Calculated properties

Cu3Ti-type Cu₃Sn, -3% strain along [001], no Poisson relaxation
functional: PBE+D3(BJ)
density of states within about 0.2 eV of the Fermi level: 0.255 states/eV per atom

ordered Sc₀.₅In₀.₅N [Cm, monoclinic], uniaxial [010] strain of -1.5%
functional: GGA-PBE
energy relative to the unstrained cell: 2.779 meV/atom
uniaxial stress, positive in tension: -4.732 GPa

WReS3Se [P3m1]
functional: r²SCAN
density of states within about 0.2 eV of the Fermi level: 0.410 states/eV per atom

Al3 C3 Sc1 [P6₃/mmc, hexagonal], uniaxial [0001] strain of +1%
functional: r²SCAN
volume: 11.7 Å³ per atom
experiment: unstrained Al3 C3 Sc1 (P63/mmc): volume 11.68 Å³/atom (diffraction)

In1 Sb1 Se2 Te1 [R3m, rhombohedral]
functional: PBE+D3(BJ)
remark: without LO-TO splitting
highest zone-center phonon frequency: 189 cm⁻¹

ordered HgSe₀.₅Te₀.₅ [R3m, rhombohedral]
functional: SevenNet-l3i5 (machine-learned potential)
volume: 34.0 Å³ per atom

rhombohedral KAsF6 [R-3], +1.5% uniaxial strain along [11-20]
functional: HSE06@PBE
calculated band gap: 7.26 eV

AuBiSn2 [P-3m1]
functional: GGA-PBE
density of states within about 0.2 eV of the Fermi level: 0.464 states/eV per atom
mean Fermi velocity: 9.498 10⁵ m/s

wurtzite Si₀.₅Ge₀.₅ [P6₃mc, hexagonal]
functional: PET-OMAD-S (machine-learned potential)
elastic constant C44: 40.47 GPa
Poisson's ratio (Hill average): 0.246
Vickers hardness (empirical estimate): 7.118 GPa
longitudinal speed of sound in a polycrystal: 5.952 km/s
transverse speed of sound in a polycrystal: 3.456 km/s
elastic Debye temperature: 412.6 K

La1 Sc1 Si1 [I4/mmm, tetragonal]
functional: GGA-PBE
calculated band gap: 0.00 eV

Hf4CN3 [Pmmm], -1.2% uniaxial strain along [001]
functional: SevenNet-l3i5 (machine-learned potential)
volume: 11.8 Å³ per atom

cubic perovskite lead metastannate, uniaxial [001] strain of +1%
functional: GGA-PBEsol
remark: doubtful
hole mass (harmonic mean over directions): 1.422 m_e

Ni2In-type dicobalt germanide
functional: WC+SOC
density of states within about 0.2 eV of the Fermi level: 1.038 states/eV per atom

Ba2 La1 Nb1 O6 [C2/m, monoclinic], -2.4% biaxial strain parallel to (010)
functional: HSE03
calculated smallest direct gap: 4.450 eV

Ca1 Hf1 O6 Sr1 Ti1 [F4̄3m, cubic], in the SrCaHfFeO₆ lattice
functional: r²SCAN
calculated smallest direct gap: 3.121 eV

Al2 N1 P1 [P3m1, trigonal]
functional: LDA
bulk modulus: 119 GPa

niobium pentoxide (Nb₂O₅) [P2/m, monoclinic], uniaxial [010] strain of -3%
functional: r²SCAN
remark: doubtful
mean electron effective mass: 0.96 electron masses
experiment: unstrained Nb2O5 (phase not stated): electron mass 3 m_e (density-of-states)

indium bismuthide (InBi) [Pmmn, orthorhombic]
functional: GGA-PBEsol
density of states at the Fermi level: 0.464 states/eV per atom

Pb2SnSe2Te [I4mm], -2.25% uniaxial strain along [100]
functional: GGA-PBE
energy relative to the unstrained cell: 2.519 meV/atom
uniaxial stress, positive in tension: -1.124 GPa

NaCl-type cerium monosulfide, in the LaS lattice
functional: r²SCAN
mean Fermi velocity: 3.938 10⁵ m/s
shear modulus (Hill average): 39.61 GPa
Young's modulus (Hill average): 98.48 GPa
elastic constant C11: 163.8 GPa
elastic constant C12: 13.96 GPa
elastic constant C44: 25.09 GPa

Hf1 N3 Ti1 V1 [P3m1, trigonal], +0.8% biaxial strain parallel to (112̄0)
functional: GGA-PBE
remark: doubtful
strain normal to the (11-20) plane: -0.552 %

C2 Ge1 Pb3 [Cmc2₁, orthorhombic], at 4 GPa
functional: GGA-PBEsol
density of states within about 0.4 eV of the Fermi level: 0.340 states/eV per atom

Al4 N1 P3 [P4̄3m, cubic]
functional: r²SCAN
mean electron effective mass: 0.27 electron masses

Ta6SnGe [Pm-3], +0.5% biaxial strain in the (001) plane
functional: GGA-PBEsol
density: 15.05 g/cm³
mean distance to the nearest neighbour: 2.653 Å
shortest distance from Ge to its first shell of neighbours: 2.892 Å
longest distance from Ge to its first shell of neighbours: 2.908 Å
strain normal to the (001) plane: -0.463 %